When tetragonal Sc$_3$CoPt$_2$ (No. 123) (at 4 GPa) is calculated with CHGNet 0.3.0 (machine-learned potential) (remark: doubtful: it relaxed to a cell whose proportions differ from the given one's by over 8%), the volume per atom is 16.7 Å³/atom.
When monoclinic AgSnBi (No. 8) is calculated with HSE06, the density of states within about 0.2 eV of the Fermi energy is 0.219 states/eV per atom and the ⟨v$_F$⟩ is 6.461 10⁵ m/s.
When monoclinic Ta$_2$MoWSi$_2$C$_6$ (No. 8) (+2.4% biaxial strain in the (001) plane, other dimensions held) is calculated with HSE06, the calculated VBM–CBM gap is 0.00 eV.
When Ni2CuAl5 (P2) is calculated with GGA-PBEsol, the ΔE$_f$ is -0.28 eV/atom.
When orthorhombic ordered YAs$_{0.25}$Sb$_{0.75}$ (No. 65) is calculated with MACE-MPA-0 (machine-learned potential), the bulk elastic modulus is 61 GPa.
When cubic Y$_2$AuMg (No. 225) is calculated with r²SCAN, the bulk elastic modulus is 66 GPa.
We ran HSE06 on tetragonal BaSrIn$_2$Al$_2$Te$_8$ (No. 89) and found that its calculated VBM–CBM gap is 1.59 eV.
We ran rev-vdW-DF2 on SnTeS4 (P-1) (-0.5% biaxial strain in the (100) plane) and found that its volume per atom is 23.8 Å³/atom.
We ran PBEsol+DMFT on trigonal MgMnTeO$_6$ (No. 149) (at 4 GPa) (remark: not the ground state) and found that its largest paramagnetic-state d-shell local moment at long times is 2.942 Bohr magnetons and its maximum instantaneous local moment of a d shell is 3.142 Bohr magnetons.
When tetragonal CsNa$_2$SbSe$_4$ (No. 121) (+1.6% uniaxial strain along [100], other dimensions held) is calculated with PBEsol+D3(BJ), the hole effective mass (harmonic mean over directions) is 1.693 m₀.
When tetragonal Bi$_2$O$_2$Se (No. 139) (-1.5% uniaxial strain along [100]) is calculated with GGA-PBEsol, the hole effective mass (harmonic mean over directions) is 0.457 m₀, the strain energy is 1.576 meV per atom and the uniaxial tensile stress (negative in compression) is -1.839 GPa. In the lab, unstrained Bi2O2Se (I4/mmm) shows a hole mass of 2.41 m_e (single crystal, longitudinal, ARPES).
We ran PET-OMAD-S (machine-learned potential) on monoclinic Pb$_3$SSe$_2$ (No. 15) and found that its isotropic shear modulus μ (Hill approximation) is 23.03 GPa, its aggregate Young's modulus Y (VRH) is 59.70 GPa, its Poisson's ratio from the Hill-averaged bulk and shear moduli is 0.296, its polycrystalline P-wave velocity is 3.120 km/s, its S-wave velocity of the polycrystalline material is 1.680 km/s and its θ$_D$^el is 184.9 K.